DFT results

- CsLi2ScBr6 [R-3]: DFT-r2SCAN computed band gap 3.7 eV
- RbAuS2 [P4/mbm]: DFT-PBEsol volume per atom 26 Å^3/atom
- Ru2AuAl3 [P4/mmm]: DFT-PBEsol bulk elastic modulus 191 GPa
- LuPb [Cmcm]: DFT-HSE06 heat of formation -0.5 eV atom⁻¹
- VFe3Se4 [P-43m]: vdW-DF-cx computed band gap 0.0 eV
- wurtzite AlP [P63mc], under 1.5 GPa pressure: DFT-PBEsol volume per atom 20 Å^3/atom
- Cd4HgZnSe6 [P3m1]: DFT-HSE06 (remark: without LO-TO splitting) maximum zone-center phonon frequency (no LO-TO splitting) 221 cm-1
- Sn5GeAs6 [Cm]: MACE-MPA-0+D3(BJ) (machine-learned potential) G_Hill 17.03 GPa, Young's modulus (Voigt–Reuss–Hill average) 44.10 GPa, highest Gamma-point phonon wavenumber of the calculated cell 242.2 cm-1, ΔH_mix relative to GeAs (C2/m) and SnAs (C2/m) 7.669 meV/atom, Poisson's ratio (Voigt–Reuss–Hill average) 0.295
- AgBrCl [P21/m], uniaxial strain ε = -1% along [010]: GFN1-xTB (tight binding) (remark: doubtful: it relaxed to a cell whose proportions differ from the given one's by over 8%; without LO-TO splitting) maximum zone-center phonon frequency (no LO-TO splitting) 212 cm-1
- PdSi2 [Fm-3m]: r²SCAN+rVV10 computed band gap 0.0 eV
- CuSnSb2 [Cmmm]: HISS volume per atom 24 Å^3/atom
- TiV3C4 [Pm-3m]: RPA@r²SCAN heat of formation -0.6 eV atom⁻¹
- 1T-HfS2 [P-3m1]: r²SCAN+D3(BJ) κl,avg (300 K) 13.66 W m-1 K-1, κL (⊥ c, 300 K) 19.07 W m-1 K-1, c-axis κ_lat at room temperature 2.824 W m-1 K-1, orientation-averaged phonon thermal conductivity at room temperature for isotopically pure material 13.76 W m-1 K-1
- CsAuBr6 [R-3]: DFT (LDA) (remark: doubtful) mean clamped-ion dielectric constant 8.337, long-wavelength refractive index n∞ averaged over polarisation directions 2.887
- Cs4Au2SbP [Amm2]: DFT (LDA) ΔH_mix relative to Cs2AuSb (Cmcm) and Cs2AuP (Cmcm) 1.737 meV/atom
- SrCO3 [C2/m]: r²SCAN+D3(BJ) heat of formation -2.5 eV atom⁻¹ [measured: SrCO3 (Pnma): formation enthalpy -1218.4 kJ/mol (298 K)]
- β-cristobalite SiO2 [I-42d], +1.5% shear, axes [110] and [001]: DFT-HSE06 (remark: without LO-TO splitting) maximum zone-center phonon frequency (no LO-TO splitting) 1163 cm-1 [measured: unstrained SiO2 (P42/mnm): highest zone-centre phonon 966.2 cm⁻¹ (Raman)]
- Li4SO3H4 [Pm]: MACE-MPA-0 (machine-learned potential) volume per atom 10 Å^3/atom
- 3R-MoTe2 [R3m], -1.5% biaxial strain in the (0001) plane: DFT-HSE06 computed Eg (direct) 1.643 eV [measured: MoTe2 (P63/mmc): smallest direct gap 1.06 eV (roughly, as the A exciton's energy, at an unstated temperature, by spectroscopic ellipsometry, on exfoliated multilayer flakes)]
- β-Y2Si2O7, +1% (001) biaxial strain: MACE-MPA-0 (machine-learned potential) strain energy per atom 1.561 meV/atom, ⟨σ∥⟩ (tension positive) 1.856 GPa
- NiRhF6 [R-3], lattice fixed to that of ZnRhF6: DFT-r2SCAN highest spin moment of any atom 1.802 μ_B
- ScGaO3 [P63/mmc]: DFT-r2SCAN (remark: without LO-TO splitting) maximum zone-center phonon frequency (no LO-TO splitting) 692 cm-1
- BaMg3O4 [Cmmm]: TM volume per atom 12 Å^3/atom
- Cu2HgBr2I2 [P1]: TM electron band mass 0.22 m_0